First-principles data

## C1 Hf1 N3 Ti3 [P4/mmm, No. 123]
HSE06 results
computed band gap: 0.00 eV

## Ag2 S4 Si1 Zn1 [Pc, No. 7], pressurized to 6 GPa
HLE17 results
computed smallest direct gap: 3.232 eV
experimental value: Ag2 S4 Si1 Zn1 (Pc) at ambient pressure: optical gap 3.28 eV (at an unstated temperature, by diffuse reflectance spectroscopy)

## Al6 Ba4 O12 Se1 [I-43m, No. 217]
HSE06 results
computed band gap: 4.00 eV

## Al1 Cu4 Ga2 In1 Pd4 Ti4 [I-42m, No. 121]
r2SCAN results
density: 8.195 g/cm³
mean distance to the nearest neighbour: 2.616 Å
lattice constant a: 6.181 Å
lattice constant c: 12.23 Å
mean distance from the Ti site to its first shell of neighbours: 2.781 Å

## MgPt2 [Pnma]
HSE06 results
volume: 15.3 Å³ per atom

## O8 Sb1 V3 Zn2 [R-3m, No. 166]
PET-OMat-S (machine-learned potential) results
remark: not the ground state
bulk modulus: 139 GPa

## YSc4N5 [I4/m]
PBEsol results
formation energy: -2.01 eV per atom

## HfRhIn5 [P4/mmm]
PET-OMat-S (machine-learned potential) results
remark: without LO-TO splitting
highest zone-center phonon: 184 cm⁻¹

## Cu1 K1 Se1 [P6₃/mmc, No. 194]
r2SCAN results
volume: 24.1 Å³ per atom
experimental value: volume 24.06 Å³/atom (diffraction)

## Au2 Li7 [P-31m, No. 162]
PBEsol results
volume: 16.5 Å³ per atom

## Na2Ta2Se3S [P3m1], -2% biaxial strain in the (0001) plane
HSE06 results
lattice constant a: 3.406 Å
lattice constant c: 14.96 Å
density: 7.477 g/cm³
mean distance to the nearest neighbour: 2.625 Å
shortest distance from Se to its first shell of neighbours: 2.581 Å
longest distance from Se to its first shell of neighbours: 2.913 Å

## Sc5SiTe4 [I4/m], +4.5% biaxial strain in the (001) plane
LDA results
density of states within about 0.2 eV of the Fermi level: 0.651 states/eV per atom

## Au2CdSiSe3Te [Cm], at 0.5 GPa
r2SCAN results
elastic Debye temperature: 150.8 K

## C1 S2 [Cmce, No. 64], pressurized to 1 GPa
PBEsol+D3 results
electron effective mass: 0.95 electron masses

## VWSe3Te [C2/m]
SOGGA results
density of states within about 0.4 eV of the Fermi level: 0.499 states/eV per atom

## Hf1 Sb1 [P2₁3, No. 198]
PET-OMat-S (machine-learned potential) results
bulk modulus: 107 GPa

## Bi1 P3 Pu4 [Pm-3m, No. 221]
PBEsol results
density of states within about 0.2 eV of the Fermi level: 3.632 states/eV per atom
spin polarisation near the Fermi level: 98.24 %
shear modulus (Hill average): 46.97 GPa
Young's modulus (Hill average): 118.2 GPa
elastic constant C11: 223.2 GPa
elastic constant C12: 10.53 GPa

## Cr1 Na6 S4 [P6₃mc, No. 186]
PBEsol results
formation energy: -0.91 eV per atom

## HfSSe [C2/m], at 1.5 GPa
rev-vdW-DF2 results
computed band gap: 0.38 eV

## SrCuSF [P4/nmm]
PET-MAD-S 1.6+D3(BJ) (machine-learned potential) results
volume: 16.5 Å³ per atom
experimental value: volume 16.94 Å³/atom (diffraction)

## Na1 Rb1 Se2 Zn1 [C2/c, No. 15]
PBEsol results
volume: 28.4 Å³ per atom

## Cd1 Se2 Te1 Zn2 [P3m1, No. 156]
HSE06 results
computed smallest direct gap: 0.756 eV
hole mass (harmonic mean over directions): 0.342 m_e

## V2Se3 [C2/m], -0.8% uniaxial strain along [010]
rVV10 results
energy relative to the unstrained cell: 0.637 meV/atom
uniaxial stress, positive in tension: -1.261 GPa

## Ba2 O6 Sn1 Ti1 [Fm-3m, No. 225]
HSEsol results
computed band gap: 4.41 eV